DFT results

- MnPd5 in P-62m, +4.5% shear strain between [1-100] and [11-20]: HSE06 (remark: not the ground state) total magnetic moment per atom 0.99 μB/atom
- LaTi2Ga2 in I4/mmm, on the lattice of LaSc2Ga2: r²SCAN+rVV10 total magnetic moment per atom 0.49 μB/atom
- Mn2Pb intermetallic in P6_3/mmc: LDA (VWN) total magnetic moment per atom 1.98 μB/atom
- Mn6Bi3Se2S in C2/m: HSEsol (remark: not the ground state) total magnetic moment per atom 2.31 μB/atom
- OsHBr6 in C2/m, at 4 GPa: TASK total magnetic moment per atom 0.00 μB/atom
- MnRu2Sn intermetallic in R-3m, constrained to the MnRu2Ga lattice: r2SCAN total magnetic moment per atom 0.00 μB/atom
- CrFe2I6 in C2/m: BEEF-vdW total magnetic moment per atom 1.26 μB/atom
- SrIr2O6 (strontium iridium oxide) in P-31m: M06-SX total magnetic moment per atom 0.00 μB/atom
- Ca2EuLa3Zn3In3 in Imm2: r2SCAN total magnetic moment per atom 0.61 μB/atom
- L12 MnPt3, (110) biaxial strain, ε = +1.6%: HLE17 total magnetic moment per atom 1.24 μB/atom [lab value: MnPt3 (Pm-3m): net moment 1.01 μB/atom (give or take 0.08, on a bulk sample)]
- L12 MnNi3 in Pm-3m: PBEsol total magnetic moment per atom 1.13 μB/atom [lab value: saturation moment per atom 1.1 μB (Cu3Au type, 0 K, ordered state)]
- FeCuC5N6O in I4mm, +1.2% biaxial strain in the (001) plane: PBEsol total magnetic moment per atom 0.07 μB/atom
- ZrCoNiSi2 (zirconium cobalt nickel silicide) in I-4m2, +1% uniaxial strain parallel to [001]: HISS total magnetic moment per atom 0.34 μB/atom
- FePdPt2 intermetallic in P4/mmm, +0.75% uniaxial strain parallel to [110]: LAK total magnetic moment per atom 1.20 μB/atom
- Ca2CoPt3 intermetallic in R-3m: r²SCAN+SOC (remark: not the ground state) total magnetic moment per atom 0.32 μB/atom
- infinite-layer LaNiO2, (100) biaxial strain, ε = -2%: MN15-L total magnetic moment per atom 0.16 μB/atom
- GeCu2O4 in Fddd, -1% biaxial strain in the (110) plane: PBEsol (remark: doubtful: it relaxed to a cell whose proportions differ from the given one's by over 8%) total magnetic moment per atom 0.00 μB/atom
- Sc2LaCu intermetallic in P4mm: PBEsol (remark: doubtful: two programs disagree under PBEsol) total magnetic moment per atom 0.28 μB/atom
- VSn3O8 (vanadium tin oxide) in Immm: HSE06 total magnetic moment per atom 0.08 μB/atom
- OsAlCl6 in R-3m, on the lattice of OsTlCl6: r²SCAN+rVV10 total magnetic moment per atom 0.12 μB/atom
- fct CoPt, -1% uniaxial strain parallel to [001]: TM total magnetic moment per atom 1.13 μB/atom [lab value: unstrained CoPt (P4/mmm): net moment 1.2 μB/atom]
- Mn2CoGe (manganese cobalt germanide) in F-43m, (001) biaxial strain, ε = -1%: HSE06 (remark: doubtful: the run may have ended in a false, metastable or unconverged electronic or spin state) total magnetic moment per atom 2.25 μB/atom [lab value: unstrained Mn2CoGe (F-43m): saturation moment per atom 0.7475 μB (polycrystal, 5 K, SQUID)]
- CuSnF6 in P-1, -4.5% uniaxial strain along [010], other dimensions held: MN15 total magnetic moment per atom 0.12 μB/atom
- Er2SbSe in R-3m: HSE06 total magnetic moment per atom 1.52 μB/atom